First-principles data

At the PET-OMat-S+D3(BJ) (machine-learned potential) level, ZnGeN2 (space group I-42d) (-0.5% biaxial strain in the (001) plane) shows an atomic volume of 11.4 A^3/atom. Measurements on unstrained ZnGeN2 (Pna21) find a volume of 11.40 Å³/atom (diffraction).

At the AM05 level, Co1 Cu7 (space group Fm-3m, cubic) (remark: not the ground state) shows an electronic density of states near the Fermi level (within about 0.2 eV) of 0.753 states/eV per atom, a spin polarization P close to the Fermi level of -55.17 % and a largest single-site spin moment (m_max) of 1.045 μB.